| formula | space group | functional | result | observed |
|---|---|---|---|---|
| L10 IrNb | - | PBEsol | average volume per atom 16 A^3/atom | volume 15.65 Å³/atom (diffraction) |
| strontium molybdenum sulfide SrMoS$_{3}$ | Pm$\bar{3}$m, cubic | PBEsol+DMFT | largest long-lived d-shell local moment in the paramagnetic state 0.453 μB; largest instantaneous d-shell magnetic moment 1.851 μB; ratio of the quasiparticle effective mass to the band mass 1.299 | - |